Calculated properties

With MACE-MPA-0 (machine-learned potential), we obtain for alpha-vanadium(V) oxide (remark: doubtful: it relaxed to a cell whose proportions differ from the given one's by over 8%) a V/N of 14 Å^3/atom. In experiments on it, the volume is 12.65 Å³/atom (diffraction).

With MACE-MPA-0 (machine-learned potential), we obtain for Zr₂TiSi₃O₁₂ (space group P2) a V/N of 16 Å^3/atom.

Calculations on TiTaAl₂ (space group Pmmm) with MACE-MPA-0 (machine-learned potential) yield a V/N of 16 Å^3/atom.

With MACE-MPA-0+D3(BJ) (machine-learned potential), we obtain for Sb₈S₆TeSe₅ (space group Pm) a V/N of 26 Å^3/atom.

With DFT (PBE), we obtain for NbW₂ (space group Cmmm) a V/N of 17 Å^3/atom.

With rigid-ion Morse (force field), we obtain for Ti3GeO8 (space group C2/m) a V/N of 10 Å^3/atom.

Calculations on FeB-type hafnium monosilicide with DFT (PBEsol) yield a V/N of 17 Å^3/atom. Measurements on it find a volume of 16.97 Å³/atom (diffraction).

Calculations on Al7P3Sb4 (space group C2) with PET-OMat-S (machine-learned potential) yield a V/N of 26 Å^3/atom.

Calculations on SrCa (space group P4/mmm) with PET-OMat-S (machine-learned potential) yield a V/N of 48 Å^3/atom.

Calculations on Mg2SnGeO6 (space group R3) with DFT (PBE) yield a V/N of 11 Å^3/atom.

With RPBE, we obtain for YAlO3 (space group R-3c) a V/N of 11 Å^3/atom. Experiment gives YAlO3 (P63/mmc) a volume of 12.34 Å³/atom (diffraction).

With r2SCAN meta-GGA, we obtain for PdSn₄ (space group Ccce) a V/N of 24 Å^3/atom. In experiments on it, the volume is 23.55 Å³/atom (diffraction).